Within PBEsol, C15 Co2Ti [No. 227] (-1.5% axial strain in the [001] direction) is found to have an average volume per atom of 12 Å^3/atom. As measured, unstrained Co2Ti (Fd-3m) has a volume of 12.55 Å³/atom (diffraction).

Within PBEsol, HfO5W [No. 31] (-1.5% axial strain in the [100] direction) is found to have an a of 3.777 Å, a b lattice parameter of 3.906 Å, a c of 13.31 Å, a density of 7.479 g/cm3, an avg. NN distance rNN of 1.891 Å and a shortest W–neighbor distance in the first coordination shell of 1.781 Å.